Simulation summary

At the GW (G0W0@r²SCAN) level, forsterite (Mg2SiO4) [Pnma] shows a calculated E_gap of 8.40 eV. Experimentally, it has an optical gap of 8.4 eV (optical absorption and reflectivity).
According to r²SCAN+rVV10, against HSE06's band edges, a P atom occupying a S lattice site (P_S) in CsScS2 [R-3m, #166] has an ionization energy of the deepest defect level, measured from the nearer band edge of 1.07 eV, a donor depth below E_c of 1.51 eV and a dopant acceptor ionization energy E_A − E_V of 1.07 eV.